- trigonal intermetallic Au5CuSn6 (No. 164): DFT-PBEsol lattice parameter a 4.302 Å, c lattice constant 16.29 Å, theoretical density 11.20 g/cm³, average nearest-neighbor distance ⟨d_NN⟩ 2.746 Å
- CoPt2PdSi4 (Pm), +2% biaxial strain in the (100) plane, other dimensions held: DFT-PBE average nearest-neighbor distance ⟨d_NN⟩ 2.397 Å, distance from platinum to the closest atom in its first coordination shell 2.427 Å, distance from platinum to the furthest atom in its first coordination sphere 3.019 Å
- HgSnSe2 (R-3m): WC mean density of states in a window of roughly ±0.2 eV centred on E_F 0.409 states/eV per atom, Fermi velocity averaged over the Fermi surface 6.632 10⁵ m/s
- hexagonal ordered GaSe0.5S0.5 (No. 186): PBE+D3(BJ) conduction-band effective mass 0.16 m0
- GdGaB4 (Cmmm): PBE+U ΔH_f -0.26 eV/atom
- zirconium tantalum selenide ZrTaSe4, 2D form, in-plane strain: +0.8%, biaxial: DFT-PBE calculated band-gap energy 0.00 eV
- cubic GeHfO3 (No. 221): RPBE calculated smallest valence-to-conduction band gap at the same k-point 1.972 eV
- orthorhombic niobium vanadium oxide Nb3VO8 (No. 65), uniaxial strain ∥ [010]: -3%: DFT-PBEsol (remark: not the ground state) mean density of states in a window of roughly ±0.4 eV centred on E_F 0.501 states/eV per atom, spin polarisation of the electronic states near the Fermi level 28.06 %, E(ε) − E(0) 11.58 meV/atom, σ_uniaxial (tensile > 0) -11.21 GPa
- monoclinic potassium hafnium fluoride K2HfF6 (No. 15): rSCAN calculated band-gap energy 6.88 eV
- In3AlNAs3 (P3m1): PET-MAD-S 1.6 (machine-learned potential) ΔH_f -0.30 eV/atom
- zincblende ZnS (No. 216): DFT (LDA) calculated smallest valence-to-conduction band gap at the same k-point 2.412 eV [measured: band gap = 3.7 eV (sphalerite, 0 K)]
- orthorhombic intermetallic FePt2Ni (No. 47): optB88-vdW mean density of states in a window of roughly ±0.2 eV centred on E_F 1.092 states/eV per atom, Fermi velocity averaged over the Fermi surface 2.998 10⁵ m/s, spin polarisation of the electronic states near the Fermi level -38.81 %, largest atomic spin magnetic moment 2.966 Bohr magnetons
- trigonal iridium telluride IrTe2 (No. 164), uniaxial strain ∥ [11-20]: +2.25%: PBE+D3(BJ) ⟨ε_⊥⟩ -0.840 %
- AlSn (P3m1): DFT-r2SCAN theoretical density 5.415 g/cm³, average nearest-neighbor distance ⟨d_NN⟩ 2.901 Å, lattice parameter a 3.211 Å, c lattice constant 10.01 Å, average distance from the Al site to its 12 nearest neighbors 3.056 Å
- Sr2Cu3O4Cl2 (I4/mmm): DFT-r2SCAN (remark: doubtful) mean density of states in a window of roughly ±0.4 eV centred on E_F 0.171 states/eV per atom, largest atomic spin magnetic moment 0.625 Bohr magnetons [measured: ordered moment = 0.4 μB (single crystal, for Cu, 10 K, neutron diffraction)]
- hcp Al, at p = 4.5 GPa: AM05 calculated band-gap energy 0.00 eV [measured: Al (Fm-3m) at ambient pressure: band gap = 0 eV (a metal, no gap)]
- monoclinic ordered GeS0.25Se0.75 (No. 6), (001) biaxial strain, ε = -3%: rev-vdW-DF2 distance from germanium to the furthest atom in its first coordination sphere 2.612 Å, strain along the (001) plane normal 0.934 %
- trigonal Zr2PtS2Se4 (No. 156): rev-vdW-DF2 (remark: doubtful: the gap is so narrow that the bands may be crossed or inverted) calculated band-gap energy 0.05 eV
- TaVO5 (P21/m): DFT-r2SCAN calculated band-gap energy 1.85 eV
- CuAu-ordered Ga2AsSb (P-4m2): DFT-PBE volume per atom 26.7 Å3/atom
- tetragonal WO3 (P4/ncc), +3.6% biaxial strain in the (001) plane, other dimensions held: DFT-r2SCAN average nearest-neighbor distance ⟨d_NN⟩ 1.835 Å, distance from tungsten to the closest atom in its first coordination shell 1.744 Å, distance from tungsten to the furthest atom in its first coordination sphere 1.927 Å
- MgNi2Sn (Fm-3m): DFT-PBE mean density of states in a window of roughly ±0.2 eV centred on E_F 0.514 states/eV per atom, Fermi velocity averaged over the Fermi surface 6.397 10⁵ m/s
- rhombohedral cobalt indium tin sulfide Co3InSnS2 (No. 166): rev-vdW-DF2 volume per atom 15.9 Å3/atom
- In2GaAlAs4 (Pm), -1% biaxial strain in the (001) plane: DFT-PBE distance from gallium to the furthest atom in its first coordination sphere 2.557 Å, strain along the (001) plane normal 0.695 %
- trigonal ordered Si0.5Ge0.5 (No. 156): Tersoff (force field) volume per atom 21.3 Å3/atom
- trigonal intermetallic PtCoPd (No. 156): SevenNet-0 (machine-learned potential) bulk modulus 164 GPa
- rhombohedral ordered Mg0.5Zn0.5O (No. 166), uniaxially strained by +2% along [1-100], zero transverse strain: DFT-PBE E(ε) − E(0) 3.707 meV/atom, σ_uniaxial (tensile > 0) 5.526 GPa
- trigonal tungsten molybdenum chromium nitride W2MoCrN4 (No. 156): PET-OMat-S (machine-learned potential) volume per atom 9.8 Å3/atom
- cubic SrVO3, alternating spin-up and spin-down (001) planes: DFT-PBEsol mean density of states in a window of roughly ±0.4 eV centred on E_F 0.334 states/eV per atom, energy difference E − E_FM (reference initialized as FM) -6.90 meV per V atom
- rhombohedral barium iron zirconium oxide BaFe2ZrO6 (No. 146): CHGNet 0.3.0 (machine-learned potential) lowest optical-branch frequency at the BZ center (negative for an imaginary mode) 101.1 cm⁻¹
- trigonal Se (No. 154): rev-vdW-DF2 bulk modulus 24 GPa [measured: bulk modulus = 8.3 GPa (298 K)]
- tetragonal intermetallic Zr2Al (No. 140), +1.6% biaxial (001) strain at constant perpendicular cell length: DFT-PBEsol average nearest-neighbor distance ⟨d_NN⟩ 2.846 Å, distance from zirconium to the closest atom in its first coordination shell 2.939 Å, distance from zirconium to the furthest atom in its first coordination sphere 3.707 Å